First-principles data

formula, space group, case, theory, remark, result, experiment
Ga6PAs5(010) slab, Cm, 18.2-Å-thick slab, GGA-PBE, -, electron affinity (EA) 4.11 eV, -
SnGe, R-3m, "(11-20) surface, 6.5 Å film, hydrogen-capped", GGA-PBEsol, -, surface formation energy with respect to the bulk and H2 molecules 0.303 J/m², -
intermetallic WPb2(0001) slab, P6_222, 12.7-Å-thick slab, r²SCAN, doubtful: it includes the strain energy of another functional's geometry, surface formation energy 0.50 J/m², -
In2Ga3AlP6 (indium gallium aluminum phosphide), Cm, -, GGA-PBEsol, -, mean P–neighbor distance (4 nearest neighbors) 2.421 Å, -
Pb3Sn2S4Se, Cm, "neutral tin-on-lead antisite (site 3 of 3), 30 atoms/cell", B3LYP, "doubtful: the k-points may have missed a band edge, or a crossing of bands", theoretical widest gap in the density of states around EF 1.141 eV; theoretical energy gap between occupied and unoccupied states 1.141 eV, -
ZnSiN2 (zinc silicon nitride), P3m1, "substitutional carbon impurity at the nitrogen site (next to 1 Si), on 1 of 18 sublattice sites", GGA-PBEsol, -, lattice constant a 3.038 Å; c-axis lattice parameter 5.234 Å; average nearest-neighbor distance at the doped site 1.733 Å; change in cell volume per atom 0.337 %, -
CaAl2Si2-type BaCd2As2(10-11) slab, -, 6.9-Å-thick slab, DFT-LDA, -, theoretical smallest direct gap 0.709 eV, "bulk BaCd2As2 (P-3m1): band gap = 0.73 eV (powder, photoluminescence)"
WN2, P-6m2, -, GGA-PBEsol, -, second-order elastic constant C44 234.4 GPa; ν_VRH 0.238; longitudinal sound velocity vl (polycrystalline) 7.490 km/s; aggregate shear-wave velocity VS 4.393 km/s; θD from elastic constants 686.7 K, -
rucklidgeite (PbBi2Te4), -, "two-dimensional structure, 2L", r2SCAN+rVV10, -, cleavage energy 0.30 J/m², -
NaCl-type tin antimonide, -, -, TPSS, -, average DOS within approximately ±0.4 eV of the Fermi level 0.482 states/eV per atom, -
intermetallic Pd4Au3Ag2In3, Imm2, -, r²SCAN, -, average DOS within approximately ±0.4 eV of the Fermi level 0.331 states/eV per atom, -
Au (gold), -, "neutral monovacancy, 27 atoms/cell", GGA-PBEsol, doubtful, average DOS within approximately ±0.4 eV of the Fermi level 0.349 states/eV per atom, -